{"compound": "AlAs2Ga2Sb", "space_group": "P3m1", "system": "(11-20) surface plane, 6.3 Å thick layer", "method": "HSE", "ionization potential [eV]": 5.4}
{"compound": "SnGeSeTe", "space_group": "R3m", "system": "(11-20) surface, 14.9 Å film", "method": "HSE", "remark": "doubtful: the k-points may have missed a band edge, or a crossing of bands", "ionization potential [eV]": 5.0}
{"compound": "YBiO2Cl2", "system": "sheet", "method": "GGA-PBE", "ionization potential [eV]": 7.1}
{"compound": "HSi3", "space_group": "P-3m1", "system": "ultrathin sheet, number of layers: 1", "method": "rev-vdW-DF2", "ionization potential [eV]": 4.8}
{"compound": "GeSi3", "space_group": "Cmcm", "system": "(001) surface plane, H-terminated 7.8 Å slab", "method": "GGA-PBEsol", "ionization potential [eV]": 4.7}
{"compound": "Be3SSe2TeZn", "space_group": "Cm", "system": "(010) surface plane, 3.8 Å thick layer", "method": "GGA-PBE", "ionization potential [eV]": 5.5}
{"compound": "CaLiP", "space_group": "P-62m", "system": "(10-10) surface plane, 6.0 Å thick layer", "method": "DFT-LDA", "ionization potential [eV]": 3.3}
{"compound": "alpha-quartz silicon(IV) oxide", "space_group": "P3221", "system": "(0001) surface plane, 10.9 Å thick layer", "method": "GGA-PBE", "ionization potential [eV]": 8.3, "measured": "SiO2 (amorphous): ionisation energy = 9.4 eV"}
{"compound": "AgO (argentic oxide)", "space_group": "P21/c", "system": "(001) surface plane, 10.7 Å thick layer", "method": "PBE+D3(BJ)", "ionization potential [eV]": 5.8}
{"compound": "CdSeTe2Zn2", "space_group": "P3m1", "system": "(11-20) surface plane, 6.4 Å thick layer", "method": "HSE", "ionization potential [eV]": 5.9}
{"compound": "MgO", "space_group": "Fm-3m", "system": "(001) surface, 10.4 Å film", "method": "DFT-LDA", "ionization potential [eV]": 5.5, "measured": "MgO (Fm-3m): ionisation energy = 6.7 eV (MIES)"}
{"compound": "CdHgTe2", "space_group": "R3m", "system": "(11-20) surface plane, 4.7 Å thick layer", "method": "GGA-PBE", "ionization potential [eV]": 5.2}
{"compound": "3R-moly disulfide", "system": "ultrathin sheet, 5-layer", "method": "DFT-LDA", "remark": "doubtful", "ionization potential [eV]": 5.2, "measured": "MoS2 (2H monolayer, P63/mmc): ionisation energy = 6.02 eV (monolayer, UPS)"}
{"compound": "Bi4Sb2Te9", "system": "neutral Bi-on-Sb antisite in a sheet, 30-atom cell", "method": "DFT-LDA", "ionization potential [eV]": 5.4}
{"compound": "AlO6ScY2", "space_group": "R-3", "system": "(11-20) surface plane, 10.9 Å thick layer", "method": "DFT-LDA", "ionization potential [eV]": 6.4}
{"compound": "GaInS2", "system": "ultrathin sheet", "method": "r²SCAN", "ionization potential [eV]": 6.6}